Simulation summary

Calculations on TlSbO₂ in C2/m, #12 with r²SCAN+rVV10 yield a V/N of 20.0 A^3/atom.
Calculations on Ti2Nb4O2N5 in P-3m1 with r2SCAN yield a V/N of 10.7 A^3/atom.
Calculations on rock-salt yttrium mononitride with r²SCAN+rVV10 yield a V/N of 14.6 A^3/atom. Experiment gives YN (Fm-3m) a volume of 14.65 Å³/atom (diffraction).
With r2SCAN, we obtain for Sc₂Zn₂Cu₄S₇ in P3m1, #156 a V/N of 17.7 A^3/atom.
Calculations on CaAl2Se4 in Cccm with r2SCAN yield a V/N of 25.4 A^3/atom.
With r2SCAN, we obtain for BiY₂O₄I in P4/mmm, #123 a V/N of 18.9 A^3/atom.
Calculations on ZnLi₃RbO₃ in Cmme, #67 with r2SCAN yield a V/N of 11.8 A^3/atom.
Calculations on In₄NiPa₂Te₂ in I4̄m2, #119 with r2SCAN yield a V/N of 25.4 A^3/atom.
With BEEF-vdW, we obtain for AgPt₂Os₂ in P3̄m1, #164 a V/N of 15.7 A^3/atom.
With PBE, we obtain for Rh₅Nb in R3̄m, #166 a V/N of 14.5 A^3/atom.
With r2SCAN, we obtain for NaScGaF7 in C2 a V/N of 12.6 A^3/atom.
Calculations on scandium(III) chloride in R3̄, #148 with optB86b-vdW yield a V/N of 25.5 A^3/atom. Experimentally, it has a volume of 26.11 Å³/atom (293 K, diffraction).
Calculations on Ga₃Zn₂TlS₈ in P4̄, #81 with r²SCAN+rVV10 yield a V/N of 21.7 A^3/atom.
With r2SCAN, we obtain for Cu₂BaAsF in R3̄m, #166 a V/N of 18.5 A^3/atom.
With r2SCAN, we obtain for Zn₂AuRh in P4/mmm, #123 a V/N of 14.3 A^3/atom.
With r2SCAN, we obtain for glaserite-type V₂ScK₃O₈ a V/N of 15.2 A^3/atom. Experiment gives it a volume of 15.36 Å³/atom (293 K, diffraction).
With r2SCAN, we obtain for LaTh3N5 in R3m a V/N of 17.8 A^3/atom.
With r2SCAN, we obtain for AlGaNd₂O₆ in P2₁/c, #14 a V/N of 11.1 A^3/atom.
Calculations on MgBi₂S₄ in C2/m, #12 with r2SCAN yield a V/N of 26.4 A^3/atom.
With PBEsol, we obtain for CuRh₂ in Pmmn, #59 a V/N of 12.9 A^3/atom.
Calculations on LuScP₂O₈ in I4̄m2, #119 with r2SCAN yield a V/N of 11.0 A^3/atom.
Calculations on Sr₃Rb₆P₄S₁₆ in I4̄, #82 (spin-paired calculation) with r²SCAN+rVV10 yield a V/N of 28.0 A^3/atom.
Calculations on Y2CrO6 in I-42m with r2SCAN yield a V/N of 13.5 A^3/atom.
With r2SCAN, we obtain for Sn₅Rh₂Ni₂Mg₃ in R3m, #160 a V/N of 19.7 A^3/atom.
With r2SCAN, we obtain for PbSc₃O in Pm3̄m, #221 a V/N of 17.8 A^3/atom.
Calculations on InRbO in C2/m, #12 with optB86b-vdW yield a V/N of 24.6 A^3/atom.
Calculations on Cd₂AsCl₂ in P2₁/c, #14 with r2SCAN yield a V/N of 26.1 A^3/atom. As measured, Cd2AsCl2 (P21/c) has a volume of 25.63 Å³/atom (diffraction).
Calculations on PdTb₂BaO₅ in P4/mbm, #127 with r2SCAN yield a V/N of 14.0 A^3/atom. In the lab, it shows a volume of 14.06 Å³/atom (diffraction).
With r2SCAN, we obtain for FePS in P21/c a V/N of 13.2 A^3/atom.
Calculations on HfZrO2 in P-6 with r2SCAN yield a V/N of 12.6 A^3/atom.
With PBE, we obtain for OsNb in Pm3̄m, #221 a V/N of 16.2 A^3/atom.
With r2SCAN, we obtain for Hg₄Hf₄C₃ in R3̄m, #166 a V/N of 17.0 A^3/atom.